Ba2Sr2SeSTe2 (space group Pmm2), 1 + 1 superlattice
functional: PBEsol
volume: 35.0 Å³ per atom

Sr2Pt4SnGeSi2 (space group P-4m2), 1 + 1 superlattice
functional: PBEsol
remark: doubtful: the cells may differ in a second way, such as a distortion that only some of them made, so their differences needn't come from the stated change
density of states within about 0.4 eV of the Fermi level: 0.459 states/eV per atom

trigonal ordered K0.5Na0.5CuTe (space group P-3m1)
functional: PBEsol
volume: 25.6 Å³ per atom

TiNb (space group Pmmn)
functional: TASK
density of states within about 0.4 eV of the Fermi level: 1.464 states/eV per atom

rhombohedral VIr2Si3 (space group R3m)
functional: PBEsol
density of states within about 0.4 eV of the Fermi level: 0.407 states/eV per atom

KCuC2 (space group P4/mmm)
functional: PBEsol
mean electron effective mass: 0.53 electron masses

orthorhombic ordered Hf2Zr0.5Ti0.5N (space group Cmmm), superlattice with a 1 + 1 repeat
functional: OFR2
density of states within about 0.4 eV of the Fermi level: 0.599 states/eV per atom

tetragonal LiPdCu6 (space group P4/nmm), superlattice with a 2 + 2 repeat
functional: r2SCAN+SOC
volume: 12.0 Å³ per atom

tetragonal Cu2CdGeSe2S2 (space group P-42m), superlattice with a 2 + 2 repeat
functional: r2SCAN
mean electron effective mass: 0.08 electron masses

orthorhombic Ti4CdAu (space group Pmmn), superlattice with a 2 + 2 repeat
functional: r2SCAN
mean distance from Cd to its 12 nearest neighbours: 2.955 Å

Co4NiPt (space group Pmn21), 2 + 2 superlattice
functional: EAM (force field)
bulk modulus: 185 GPa

orthorhombic LuHfMnNi2 (space group Pmmm), superlattice with a 1 + 1 repeat
functional: r2SCAN
mean distance from Lu to its 15 nearest neighbours: 3.064 Å

orthorhombic MoPt2 (space group Immm)
functional: r2SCAN
volume: 15.1 Å³ per atom
measured: volume = 15.06 Å³/atom (diffraction)

rhombohedral Hf2Fe3As2 (space group R3m)
functional: PBEsol
volume: 14.1 Å³ per atom

orthorhombic NbPtSi (space group Pnma)
functional: PBEsol
formation energy: -0.87 eV per atom

tetragonal Hf2Pd2Ni2ZnGa (space group P-4m2), superlattice with a 1 + 1 repeat
functional: PBEsol
theoretical band gap: 0.00 eV

hexagonal CrMoAs4 (space group P-6m2), superlattice with a 1 + 1 repeat
functional: MACE-MPA-0 (machine-learned potential)
remark: doubtful: it relaxed to a cell whose proportions differ from the given one's by over 8%
formation energy: -0.08 eV per atom

monoclinic Pb3SnSe2Te2 (space group Cm)
functional: PBEsol
remark: doubtful: the gap is so narrow that the bands may be inverted
mean electron effective mass: 0.10 electron masses

monoclinic PtAuIn3 (space group P2/c), superlattice with a 2 + 2 repeat
functional: PET-MAD-S 1.6 (machine-learned potential)
shear modulus (Hill average): 16.37 GPa
Young's modulus (Hill average): 45.56 GPa
Poisson's ratio (Hill average): 0.392
longitudinal speed of sound in a polycrystal: 2.833 km/s
transverse speed of sound in a polycrystal: 1.196 km/s
elastic Debye temperature: 145.1 K

orthorhombic Mn2CoNiSi2 (space group Pmc21), superlattice with a 1 + 1 repeat
functional: optB88-vdW
net magnetic moment: 0.91 μB per atom

zinc blende scandium(III) nitride
functional: PBEsol
shear modulus (Hill average): 43.98 GPa
Young's modulus (Hill average): 120.1 GPa
elastic constant C11: 178.5 GPa
elastic constant C12: 134.5 GPa
elastic constant C44: 69.72 GPa
Poisson's ratio (Hill average): 0.366

triclinic Ni2GaSiGe2 (space group P1)
functional: HSE06
remark: doubtful: it includes the strain energy of another functional's geometry
formation energy: -0.27 eV per atom

LiNbRuPb (space group F-43m)
functional: PBEsol
hole mass (harmonic mean over directions): 0.616 m_e

trigonal ordered Sc2In0.5Ga0.5S (space group P-3m1), superlattice with a 2 + 2 repeat
functional: r2SCAN
formation energy: -1.34 eV per atom